DFT results

[optB88-vdW] SiCl₃ (space group R3̄, #148), under biaxial strain of -2.4% in the (0001) plane, other dimensions fixed: calculated smallest direct gap = 4.913 eV
[DFT-r2SCAN] ordered SrAl₀.₅Ga₀.₅SnH (space group P3m1, #156), fixed Ba₂AlGaSn₂H₂ cell: calculated smallest direct gap = 0.655 eV
[DFT-PBEsol] C₂₄H₅₆BiI₉N₄ (space group P1̄, #2), under uniaxial strain of +3% in the [010] direction: calculated smallest direct gap = 2.097 eV [experiment: unstrained C24H56BiI9N4 (P-1): optical gap 1.58 eV (absorption onset)]
[DFT-PBEsol] Hg₃Zn₃Se₄Te₂ (space group P3m1, #156), uniaxial ε_[0001] = -4.5%, ε⊥ = 0 (remark: doubtful: the gap is so narrow that the bands may be crossed or inverted): calculated smallest direct gap = 0.080 eV